Computed values

WC run on tetragonal Al2AsSb (P-4m2) finished: electron effective mass = 0.14 m_e
r²SCAN run on tetragonal FeEuGe3 (I4mm) finished: transverse elastic wave velocity in the polycrystal = 2.263 km/s, elastic-constant Debye temperature TD = 282.1 K
HSEsol run on orthorhombic Cd2BaS3 (Immm), same cell size and shape as BaSr2S3 (remark: without LO-TO splitting) finished: top zone-centre optical mode = 224 cm^-1
PET-OMat-S (machine-learned potential) run on tetragonal NiCrBaAs2 (I-4m2) finished: bulk elastic modulus = 60 GPa
r²SCAN run on tetragonal K2GeCl6 (I4/m) finished: ΔEf = -1.60 eV per atom
r2SCAN+D3(BJ) run on monoclinic TiZrHf2S8 (Pm) finished: hole conductivity effective mass (directional harmonic mean) = 0.752 m_e, ω_max(Γ) of the simulation cell = 355.5 cm^-1
r²SCAN run on rhombohedral InHgPTe (R3m), same cell size and shape as HgInPSe (remark: without LO-TO splitting) finished: top zone-centre optical mode = 323 cm^-1
PET-OMAD-S (machine-learned potential) run on Na2BaSrBi2 (P-4m2) finished: elastic tensor component C44 = 6.91 GPa, ν (Hill average) = 0.318, polycrystalline longitudinal sound velocity = 2.433 km/s, transverse elastic wave velocity in the polycrystal = 1.257 km/s, elastic-constant Debye temperature TD = 122.4 K
PBEsol run on tetragonal Al2W2NbTi3 (I4mm) finished: polycrystalline longitudinal sound velocity = 5.459 km/s, transverse elastic wave velocity in the polycrystal = 2.856 km/s, elastic-constant Debye temperature TD = 377.8 K
vdW-DF-C09 run on L12 Pt3Ni (Pm-3m) finished: near-Fermi-level density of states (DOS, window half-width ≈ 0.2 eV) = 1.603 states/eV per atom, average band velocity magnitude at EF = 2.953 10⁵ m/s, largest on-site spin moment = 0.726 μ_B
r²SCAN run on tetragonal SnPt2MgSr (I-4m2) finished: electrical resistivity at 300 K = 14.4 μΩ·cm
r²SCAN run on hexagonal AlTiC2 (P-6m2) finished: phonon resistivity ρph perpendicular to c at T = 300 K = 84.73 μΩ·cm, phonon-limited electrical resistivity ρc at 300 K = 25.17 μΩ·cm, λ = 1.055, electron mean free path at 300 K = 2.100 nm
SCAN run on rhombohedral Sc2GeTe (R-3m) finished: near-Fermi-level density of states (DOS, window half-width ≈ 0.2 eV) = 0.146 states/eV per atom
PBEsol+SOC run on Ti3Mo2Co (P4/mmm) finished: near-Fermi-level density of states (DOS, window half-width ≈ 0.2 eV) = 1.144 states/eV per atom, largest on-site spin moment = 0.489 μ_B, maximum on-site orbital magnetic moment (absolute value) = 0.027 μ_B
BLYP+D3(BJ) run on HgO (P3221) finished: V/N = 17.2 Å³ per atom; vs measured: HgO (Imm2): volume 16.13 Å³/atom (diffraction)
PBEsol run on BaAg2HfS4 (I222) finished: theoretical energy band gap = 0.86 eV